Simulation summary

DFT-LDA run on Mo2SeTe3 [P3m1, no. 156], -1% biaxial strain parallel to (0001) finished: calculated minimum direct band gap = 0.913 eV
HSE06@PBE run on MoSSe, sheet, strained +1.2% along both in-plane axes finished: ionization potential (IP) = 5.74 eV
DFT (PBEsol) run on K2Ca2Cl5Br [Cmmm, no. 65] finished: electron effective mass m* = 0.44 m_0
DFT (PBE) run on hexagonal BaTiS3 [P63/mmc] finished: average volume per atom = 23.3 Å³ per atom [experimental value: volume 22.92 Å³/atom (diffraction)]
DFT (PBE) run on W3GePb5 [Fmm2, no. 42] (remark: doubtful) finished: unit-cell parameter c = 10.25 Å
DFT (r2SCAN) run on pyrite-type RuS2, under 9 GPa finished: hole effective mass (harmonic mean over directions) = 0.923 m_0
HSE06@PBE run on HfZrS4 [P2/m, no. 10], +6.75% shear, axes [010] and [100] finished: calculated energy band gap = 1.54 eV
PBE+U run on La2CoTi3O10 [I-4m2, no. 119] finished: highest spin magnetic moment among all atomic sites = 2.750 Bohr magnetons
DFT (PBEsol) run on ZrTaC2 [P3m1] finished: calculated energy band gap = 0.00 eV
MACE-MPA-0 (machine-learned potential) run on Ba2ZnAsBi [Ima2, no. 46] finished: bulk modulus B_0 = 32 GPa
optB88-vdW run on KBr [Fm-3m, no. 225], same cell size and shape as KCl finished: hole effective mass (harmonic mean over directions) = 1.062 m_0
DFT (r2SCAN) run on stannite-type Cu2ZnGeTe4, -0.5% biaxial strain parallel to (001) finished: average volume per atom = 27.1 Å³ per atom
optB88-vdW run on Hf4VC5 [R-3m, no. 166] finished: near-Fermi-level density of states (DOS, window half-width ≈ 0.2 eV) = 0.281 states/eV per atom
DFT (PBEsol) run on δ′-NbN [P63/mmc], +2.4% uniaxial strain along [0001], other dimensions held finished: mean nearest-neighbor separation = 2.214 Å, min. N–1NN distance = 2.214 Å, longest center-to-vertex distance in the N coordination polyhedron = 2.214 Å
optB86b-vdW run on TaCrC2 [P4/mmm, no. 123], same cell size and shape as TaMoC2 finished: net magnetic moment μ = 0.57 μB/atom
DFT (PBEsol) run on Ta5NbC6 [Pmmm], -0.75% biaxial strain in the (001) plane finished: longest center-to-vertex distance in the Ta coordination polyhedron = 2.223 Å, perpendicular strain ε_⊥ along the (001) normal = 0.453 %
MACE-MPA-0 (machine-learned potential) run on CoPdCu [P-3m1] finished: lowest ω_opt(Γ) (< 0 if imaginary) = 52.49 cm^-1
PET-OMat-S+D3(BJ) (machine-learned potential) run on W2Se3Te [Pmm2, no. 25] finished: bulk modulus B_0 = 53 GPa
revTPSS run on Ni2OSCl2 [Pmm2, no. 25] finished: net magnetic moment μ = 0.08 μB/atom
DFT (PBEsol) run on HfNb [C2/m, no. 12] finished: density = 11.69 g/cm3, mean nearest-neighbor separation = 2.811 Å, unit cell dimension a = 10.14 Å, b-axis length = 4.728 Å, unit-cell parameter c = 5.914 Å, β angle of the conventional unit cell = 125.3 °
DFT (PBEsol) run on SiC [P-6m2, no. 187] finished: density = 3.728 g/cm3, mean nearest-neighbor separation = 2.080 Å, unit cell dimension a = 2.835 Å, unit-cell parameter c = 2.566 Å, minimum Si–neighbor distance d_min = 2.080 Å [experimental value: SiC (alpha, P63mc): density 3.15 g/cm³ (single crystal)]
DFT (PBEsol) run on InAl2GaPAs3 [Pm], +1.5% biaxial strain in the (001) plane, other dimensions held finished: calculated minimum direct band gap = 0.868 eV
DFT (PBE) run on Ca3Hf3Al2C2 [P-4m2, no. 115], -0.5% axial strain in the [110] direction finished: unit cell dimension a = 4.648 Å, unit-cell parameter c = 9.485 Å, density = 5.945 g/cm3, mean nearest-neighbor separation = 2.492 Å, min. C–1NN distance = 2.177 Å, longest center-to-vertex distance in the C coordination polyhedron = 2.565 Å
DFT-LDA run on Sr2HfSnO6 [I4/m], +2% uniaxial strain along [110] finished: unit-cell parameter c = 8.118 Å, density = 7.196 g/cm3, mean nearest-neighbor separation = 2.146 Å, min. O–1NN distance = 2.026 Å, average lateral strain = -0.404 %